DFT results

With HSE06@PBE, we obtain for InGa2P2As (Imm2) (-1.2% uniaxial strain along [100]) a calculated smallest direct gap of 1.466 eV.
With DFT (PBEsol), we obtain for NiAg (R-3m, rhombohedral) (+1% [0001] uniaxial strain) a mean transverse strain of -0.251 %.
With DFT (PBEsol), we obtain for Hf3P2S3 (P-62m) (+3.6% uniaxial strain along [11-20]) a volume of 19.0 Å³ per atom.
With DFT-LDA, we obtain for AlCNi₃ (Pm-3m, cubic) (-2.25% (001) biaxial strain, out-of-plane dimension fixed) a density of states within about 0.2 eV of the Fermi level of 0.369 states/eV per atom, an energy relative to the unstrained cell of 20.33 meV/atom and a mean in-plane stress, positive in tension of -15.39 GPa.
With DFT (PBE), we obtain for WMoGe2Si2 (P4mm) (remark: doubtful: it includes the strain energy of another functional's geometry) a formation energy of -0.14 eV per atom.
Calculations on a 2D slab of Ti₂Te₂P with DFT (PBEsol) yield a formation energy of -0.94 eV per atom.
With r2SCAN meta-GGA, we obtain for AuSi2N3 (Cmc21) (-1.2% biaxial strain in the (100) plane) an energy relative to the unstrained cell of 3.909 meV/atom and a mean in-plane stress, positive in tension of -4.473 GPa.
Experiment gives MgCl2 (R-3m) a band gap of 7.5 eV (estimated from Cl K X-ray emission and absorption spectra). Calculations on beta-MgCl2 (P-3m1) with HSE06@PBE yield a calculated band gap of 6.94 eV.
Calculations on YSc₂Al₂P₅ (R3m, rhombohedral) with MACE-MPA-0 (machine-learned potential) (remark: without LO-TO splitting) yield a highest zone-center phonon of 327 cm⁻¹.
Calculations on a 2D slab of NbMoS₃Se (uniaxial strain ε_xx = +0.75%, x ∥ shortest lattice vector) with DFT (PBE) yield a density of states within about 0.2 eV of the Fermi level of 0.460 states/eV per atom, an energy relative to the unstrained cell of 0.571 meV/atom and a uniaxial stress, positive in tension of 0.757 N/m.
With SCAN, we obtain for PtNiGeSi (P21) (-2.25% uniaxial strain along [100], other dimensions held) a density of states within about 0.2 eV of the Fermi level of 0.420 states/eV per atom.
With DFT (PBEsol), we obtain for a sheet of GeSe (+2.25% uniaxial strain along a shortest lattice vector) an ionization energy of 4.47 eV.
With DFT-LDA, we obtain for TaNbCN (P-6m2, hexagonal) ((0001) in-plane biaxial strain of +2%) a calculated band gap of 0.00 eV.
Calculations on InGaS₂ (R3m, rhombohedral) with GW (G₀W₀@PBE) yield a calculated band gap of 1.87 eV.
With DFT (PBEsol), we obtain for Au₃Ag₃Sn₂ (Pmm2, orthorhombic) a density of states within about 0.2 eV of the Fermi level of 0.269 states/eV per atom.
Calculations on VMo₇N₈ (P3m1, trigonal) with SevenNet-0 (machine-learned potential) yield a bulk modulus of 349 GPa.